Computed values

optB88-vdW gives intermetallic OsAl in Pm-3m, No. 221 a formation energy of -0.38 eV/atom. In the lab, it shows a formation enthalpy of -77 kJ/mol, or -0.399 eV/atom (powder, direct synthesis calorimetry).

PBEsol predicts that La4YSe5 in I4/mmm has a formation energy of -1.98 eV/atom.

PBEsol predicts that Nb3Te in Pm-3n has a formation energy of -0.25 eV/atom.

LDA predicts that Hf3S3Se2Te in R3, No. 146 (remark: doubtful: it includes the strain energy of another functional's geometry) has a formation energy of -1.48 eV/atom.

AM05 gives TiPdIn in P-62m (remark: doubtful: it includes the strain energy of another functional's geometry) a formation energy of -0.46 eV/atom.

r²SCAN+rVV10 gives palladium nickel antimonide (PdNiSb) in F-43m, No. 216 a formation energy of -0.22 eV/atom.

MACE-MPA-0 (machine-learned potential) predicts that intermetallic NiAu5Cu6 in Cmmm, No. 65 has a formation energy of -0.02 eV/atom.

PBEsol gives Fe4Ni3 in R3m a formation energy of 0.05 eV/atom.

HSE06 predicts that Al3AgAsPTe2 in I2_12_12_1, No. 24 has a formation energy of -0.54 eV/atom.

PBEsol predicts that Li2In4Bi2SeS3 in C2 has a formation energy of -0.51 eV/atom.

HSE06 predicts that intermetallic W2Ru2Cu3Ni in Fmmm, No. 69 has a formation energy of 0.28 eV/atom.

r²SCAN+SOC gives intermetallic RuIrCu3Al5 in Cm, No. 8 (remark: doubtful: it includes the strain energy of another functional's geometry) a formation energy of -0.46 eV/atom.

r2SCAN predicts that thallium indium titanium chloride (Tl2InTiCl6) in R-3, No. 148 has a formation energy of -1.45 eV/atom.

BEEF-vdW gives nickel silver copper germanide (NiAgCu12Ge2) in Imm2, No. 44 (remark: doubtful: it includes the strain energy of another functional's geometry) a formation energy of 0.05 eV/atom.

PBEsol gives CoB in Pnma a formation energy of -0.48 eV/atom.

PBEsol gives Ba3PdO4 in I4/mmm a formation energy of -2.06 eV/atom.

r2SCAN gives ordered Cd0.6Zn0.4Se0.2Te0.8 in Imm2, No. 44 a formation energy of -0.59 eV/atom.

LDA gives CdMg5O6 in Cm (remark: doubtful: it includes the strain energy of another functional's geometry) a formation energy of -2.44 eV/atom.

r²SCAN-L predicts that a sheet of PbZnSe2 in P63mc (1 layer) (remark: doubtful: it includes the strain energy of another functional's geometry) has a formation energy of -0.49 eV/atom.

PBEsol predicts that SnGeO4 in I41md has a formation energy of -1.70 eV/atom.

BEEF-vdW predicts that intermetallic Mo2Ru4CuAl in R-3m, No. 166 (remark: doubtful: it includes the strain energy of another functional's geometry) has a formation energy of -0.14 eV/atom.

LDA predicts that Zn2SiF8 in C2/m (remark: doubtful: it includes the strain energy of another functional's geometry) has a formation energy of -2.84 eV/atom.

PBEsol gives indium tin bromide (InSnBr3) in R-3, No. 148 a formation energy of -0.81 eV/atom.

PBEsol predicts that CoS2Cl2 in C2/m has a formation energy of -0.50 eV/atom.